First-principles data

AuCu in P-6m2 by PBEsol → Θ_D (elastic) 222.0 K
Pb3Zn2Se2Te3 in R3m by TM → computed lowest direct bandgap 0.480 eV
Pt8Pd3Au in C2/m by optB88-vdW → DOS near E_F (about ±0.4 eV) 1.437 states/eV per atom
AsSeI in P3m1 by r²SCAN0 → computed energy band gap 2.38 eV
TiSi2C3 in P3m1, on the lattice of TaSi2C3 by r²SCAN → lowest zone-center optical phonon frequency (negative if imaginary) 143.2 cm-1
ordered HfPtZn0.25Hg0.75 in P-1 by MACE-MPA-0 (machine-learned potential) (remark: doubtful: it relaxed to a cell whose proportions differ from the given one's by over 8%) → polycrystalline transverse sound velocity 1.419 km s⁻¹, Θ_D (elastic) 179.1 K
L12 Pt3In in Pm-3m, +1.6% biaxial strain in the (111) plane by PBEsol (remark: without LO-TO splitting) → highest phonon wavenumber at q = 0 (without LO–TO splitting) 184 cm-1
RhAl5 in P4/mmm by r²SCAN → DOS near E_F (about ±0.2 eV) 0.314 states/eV per atom, intraband plasma frequency ω_p (isotropic average) 6.989 eV, c-axis Drude plasma frequency 6.415 eV, bulk resistivity × MFP, directional mean 9.966 10⁻¹⁶ Ω m², in-plane ρ_0 × λ (⊥ c) 9.391 10⁻¹⁶ Ω m², c-axis resistivity–mean free path product 11.36 10⁻¹⁶ Ω m²
NaZn2GaO4 in I-42m, +1% biaxial strain in the (110) plane by CHGNet 0.3.0 (machine-learned potential) → elastic strain energy 1.054 meV atom⁻¹, mean biaxial stress (tension positive) 1.323 GPa
ordered SnS0.25Te0.75 in R-3m, +2% uniaxial strain along [11-20] by r²SCAN → lowest zone-center optical phonon frequency (negative if imaginary) -80.54 cm-1
CuGaSe2 in I-42m by PBEsol → V/N 23.0 A^3/atom; vs measured: CuGaSe2 (I-42d): volume 21.76 Å³/atom (293 K, diffraction)
BaTiO3 in P21/m by LC-ωPBE → computed energy band gap 11.18 eV; vs measured: BaTiO3 (P4mm): band gap 3.3 eV (n-type)
CdPb4S5 in Immm by PET-OMAD-S (machine-learned potential) → isotropic shear modulus μ (Hill approximation) 21.91 GPa, Young's modulus (Voigt–Reuss–Hill average) 58.10 GPa, VRH Poisson's ratio 0.326, v_L (polycrystal) 3.368 km s⁻¹, polycrystalline transverse sound velocity 1.713 km s⁻¹, Θ_D (elastic) 196.8 K
Zn2SnO4 in Cmmm by MS2 → V/N 11.7 A^3/atom
Li2BaGeO4 in I-42m by TASK → average electron effective mass 0.57 m₀
Ba4Zr3PbO12 in Im-3m, +1.6% uniaxial strain along [111], other dimensions held by r²SCANh → computed lowest direct bandgap 3.627 eV, elastic strain energy 3.204 meV atom⁻¹, applied uniaxial stress (σ > 0 for tension) 4.237 GPa